Simulation summary

Al4P3As in I-42m, +1.2% uniaxial strain along [001] by PBEsol -> cell volume per atom 21.1 Å^3/atom
Na3AuTe2 in R-3c by r²SCAN -> cell volume per atom 31.2 Å^3/atom
barium metagermanate (BaGeO3) in R-3, +0.5% biaxial strain in the (11-20) plane by rigid-ion Morse (force field) -> cell volume per atom 14.1 Å^3/atom
MoWIrCu in F222 by MACE-MPA-0 (machine-learned potential) -> cell volume per atom 14.5 Å^3/atom
diniobium pentoxide (Nb2O5) in Pmmn by PET-MAD-S 1.6 (machine-learned potential) -> cell volume per atom 14.0 Å^3/atom; vs experiment: Nb2O5 (C2/c): volume = 11.91 Å³/atom (diffraction)
nickel orthogermanate (Ni2GeO4) in Fd-3m, at 12 GPa by rigid-ion Morse (force field) -> cell volume per atom 9.6 Å^3/atom
Fe2Sb2O7 in C2/m by PBEsol (remark: not the ground state) -> cell volume per atom 13.8 Å^3/atom
Sc4AsS4 in I4/m by HSE06 -> cell volume per atom 20.1 Å^3/atom
GaAl5As6 in P3m1 by PET-OMat-S+D3(BJ) (machine-learned potential) -> cell volume per atom 22.8 Å^3/atom
stannite-type Cu2HgSiTe4 by HSE06 -> cell volume per atom 28.2 Å^3/atom
Ti3ZrRu4 in Pmmm by PBEsol -> cell volume per atom 14.8 Å^3/atom
ZnMgO2 in Pmmn by PET-MAD-S 1.6+D3(BJ) (machine-learned potential) -> cell volume per atom 9.4 Å^3/atom
In7N2P4As in R3m, -2.25% uniaxial strain along [11-20] by HSE06 -> cell volume per atom 22.7 Å^3/atom
dimagnesium silicide (Mg2Si) in P-62m by vdW-DF2 -> cell volume per atom 20.2 Å^3/atom; vs experiment: Mg2Si (Fm-3m): volume = 21.34 Å³/atom (diffraction)
delafossite ScCuO2 in R-3m, +0.5% biaxial strain in the (11-20) plane by MACE-MPA-0 (machine-learned potential) -> cell volume per atom 13.2 Å^3/atom; vs experiment: unstrained ScCuO2 (R-3m): volume = 12.75 Å³/atom (diffraction)
HfZrCrMo3 in R3m by PBEsol -> cell volume per atom 16.9 Å^3/atom